Task: estimate the GGA-PBEsol result for the (001) surface of ScCuGa2 in Cmcm (9.5 Å film).
Answer: density of states N(E) averaged over approximately E_F ± 0.2 eV 0.481 states/eV per atom

Q: What does r²SCAN give for TaNb₄Ga₃ (101) in I4/mcm (9.1-Å-thick slab) (remark: doubtful: the average over energy may be far from the value at the Fermi level itself, and can even change the other way)?
A: The density of states N(E) averaged over approximately E_F ± 0.2 eV is 0.817 states/eV per atom.

Q: What does GGA-PBEsol give for Ba₂Ag₂CoO₂Se₂ in I4/mmm?
A: The density of states N(E) averaged over approximately E_F ± 0.2 eV is 0.422 states/eV per atom, the degree of spin polarisation around E_F is -77.85 % and the largest atomic spin magnetic moment is 2.002 μ_B.
When it is measured, the ordered moment is 3.97 μB (for Co, 5 K, powder neutron diffraction).

Task: estimate the HSE06 result for Mg₂IrAl₃ (10-10) in P6₃/mmc (13.6-Å-thick slab).
Answer: density of states N(E) averaged over approximately E_F ± 0.2 eV 0.327 states/eV per atom